DFT-PBEsol run on ScInAl2N4 in C2/m, +1.6% biaxial strain in the (100) plane finished: volume per atom = 10 A^3/atom
DFT-PBEsol run on Ti6InBi in P-6m2 finished: volume per atom = 18 A^3/atom
r²SCAN+D3(BJ) run on SiO2 in I-4 finished: volume per atom = 16 A^3/atom [lab value: SiO2 (P3221): volume 12.58 Å³/atom (298 K, diffraction)]
DFT-PBEsol run on Sr4CdHgAs4 in Cm finished: volume per atom = 28 A^3/atom
r²SCAN+D3(BJ)-ATM run on orthorhombic perovskite CaZrO3 finished: volume per atom = 13 A^3/atom [lab value: volume 12.87 Å³/atom (diffraction)]
r²SCAN+D4 run on trigonal Se in P3121 finished: volume per atom = 27 A^3/atom [lab value: volume 27.26 Å³/atom (diffraction)]
DFT-r2SCAN run on K2CdThTeS3 in Pm finished: volume per atom = 30 A^3/atom
DFT-r2SCAN run on ZrCu2Sn2 in I4/mmm finished: volume per atom = 19 A^3/atom
PBE0+SOC run on Ga7Sb5As2 in R3m, under 1 GPa finished: volume per atom = 27 A^3/atom
DFT (LDA) run on Y4Au3Li in P4/mmm, biaxial ε_∥ = -1.2%, (001) plane finished: volume per atom = 22 A^3/atom
rev-vdW-DF2 run on Sb2Se2Te in R-3m, under 6 GPa finished: volume per atom = 26 A^3/atom [lab value: Sb2Se2Te (R3m) at ambient pressure: volume 28.79 Å³/atom (diffraction)]
DFT (LDA) run on AgGaP2Se5S in P1 finished: volume per atom = 22 A^3/atom
DFT-r2SCAN run on InS in Pnnm finished: volume per atom = 25 A^3/atom [lab value: volume 23.29 Å³/atom (diffraction)]
DFT-PBEsol run on VCo2Zn in I4/mmm finished: volume per atom = 11 A^3/atom
MACE-MPA-0 (machine-learned potential) run on BaTaNbO6 in Cm finished: volume per atom = 16 A^3/atom
DFT (LDA) run on atokite (Pd3Sn), biaxial ε_∥ = +1.5%, (111) plane finished: volume per atom = 16 A^3/atom [lab value: unstrained Pd3Sn (Pm-3m): volume 15.61 Å³/atom (diffraction)]
DFT (LDA) run on InAl4Sb5 in I-4m2 finished: volume per atom = 30 A^3/atom
rev-vdW-DF2 run on Sn2CSi in C2 finished: volume per atom = 21 A^3/atom
PET-OMat-S+D3(BJ) (machine-learned potential) run on SnO2 in P3221 finished: volume per atom = 16 A^3/atom [lab value: SnO2 (P42/mnm): volume 11.91 Å³/atom (diffraction)]
MS0 run on GaB4N3P2 in Imm2 finished: volume per atom = 9 A^3/atom
mBEEF run on Ba2Ag8ZnHg in P-6m2 finished: volume per atom = 23 A^3/atom
MACE-MPA-0 (machine-learned potential) run on Ti2VMoN2 in Imm2 finished: volume per atom = 12 A^3/atom
r²SCAN-L run on Sb2O5 in C2/c finished: volume per atom = 12 A^3/atom [lab value: volume 11.37 Å³/atom (diffraction)]
DFT-PBEsol run on Ti2TaAlC2 in P3m1 finished: volume per atom = 13 A^3/atom